zinc-blende AlAs in F-43m / rev-vdW-DF2 / formation energy -0.53 eV per atom [expt.: formation enthalpy = -27.8 kcal/mol (298 K)]
YbAgGe in P-62m, no. 189 / rev-vdW-DF2 / formation energy -0.53 eV per atom
MgNb2O6 in Pbcn, no. 60 / revPBE+D3 / formation energy -2.64 eV per atom [expt.: formation enthalpy = -2576 kJ/mol (powder, DSC heat of reaction of MgO with Nb2O5)]
CoB in Pnma, no. 62 / r2SCAN+D3 / formation energy -0.32 eV per atom
CaC2-type LuC2 / PBE0 / formation energy -0.16 eV per atom [expt.: formation enthalpy = -117 kJ/mol (298 K)]
1T-PtS2 / GGA-PBE (remark: it relaxed far from the starting structure) / formation energy -0.38 eV per atom [expt.: formation enthalpy = -110.1 kJ/mol, or -0.3804 eV/atom (298 K)]
Mg2Cu in Fddd, no. 70 / vdW-DF-cx / formation energy -0.09 eV per atom [expt.: formation enthalpy = -26.4 kJ/mol (powder, solution calorimetry in liquid tin)]
PrLuSe3 in Cmcm, no. 63 / LDA / formation energy -1.89 eV per atom
AlB2-type MgB2 in P6/mmm / BEEF-vdW / formation energy -0.12 eV per atom [expt.: formation enthalpy = -51.5 kJ/mol (calorimetry)]
rock-salt CaO in Fm-3m, no. 225 / MACE-MPA-0 (a learned potential that was trained on PBE), at its own relaxed structure and not DFT's / formation energy -2.92 eV per atom [expt.: formation enthalpy = -151.9 kcal/mol (cubic)]
stannite Cu2ZnGeSe4 / RPBE / formation energy -0.32 eV per atom
CsCl-type CsAu in Pm-3m / HSE / formation energy -0.27 eV per atom
Sc2Al in P63/mmc, no. 194 / HSEsol / formation energy -0.39 eV per atom
antigorite (Mg48Si34O85(OH)62) / RPBE / formation energy -2.12 eV per atom [expt.: formation enthalpy = -70905 kJ/mol (antigorite, 298 K, natural sample B, slight iron content, drop solution calorimetry)]
orthorhombic BaCO3 in Pnma, no. 62 / MACE-MPA-0 (a learned potential that was trained on PBE), at its own relaxed structure and not DFT's / formation energy -2.21 eV per atom [expt.: formation enthalpy = -1216.3 kJ/mol (witherite, 298 K)]
PdIn in Pm-3m / RPBE / formation energy -0.47 eV per atom [expt.: formation enthalpy = -122.8 kJ/mol, or -0.6364 eV/atom (powder, 320 K, liquid-tin solution calorimetry)]
orthorhombic perovskite ScAlO3 / revTPSS / formation energy -3.36 eV per atom
orthorhombic perovskite NdScO3 / GGA-PBE / formation energy -3.45 eV per atom
α-SnSe / GGA-PBEsol / formation energy -0.44 eV per atom [expt.: formation enthalpy = -0.46 eV/atom (298.15 K)]
NdTe2 in P4/nmm, no. 129 / B3LYP / formation energy -1.38 eV per atom
Mn15Si26 in I-42d / vdW-DF2 / formation energy -0.02 eV per atom
marcasite-type RuSb2 in Pnnm, no. 58 / r2SCAN-L / formation energy -0.23 eV per atom [expt.: formation enthalpy = -50.39 kJ/mol (powder, high-temperature direct synthesis calorimetry)]
CsNbB2O6 in Pmn21, no. 31 / optB88-vdW / formation energy -2.74 eV per atom
chalcopyrite LiGaTe2 / r2SCAN+D3 / formation energy -0.73 eV per atom
hashemite (BaCrO4) / BEEF-vdW / formation energy -2.49 eV per atom [expt.: formation enthalpy = -1428 kJ/mol (298 K)]
calcite-type GaBO3 / BEEF-vdW / formation energy -2.09 eV per atom
chalcopyrite-type ZnSnP2 / LDA / formation energy -0.18 eV per atom [expt.: formation enthalpy = -86.6 kJ/mol]
MnNb2O6 in Pbcn / B3LYP / formation energy -2.82 eV per atom
C15 LuRh2 / vdW-DF3-opt2 / formation energy -0.73 eV per atom
CeRu2Si2 in I4/mmm, no. 139 / r2SCAN+D3 / formation energy -0.95 eV per atom
monoclinic EuPO4 / r2SCANh / formation energy -3.01 eV per atom [expt.: formation enthalpy = -1870 kJ/mol, or -3.231 eV/atom (powder, 298 K, oxide melt solution calorimetry)]
cubic RbBH4 in F-43m, no. 216 / HSE06+D3 / formation energy -0.45 eV per atom [expt.: RbBH4 (Fm-3m): formation enthalpy = -246 kJ/mol (298 K)]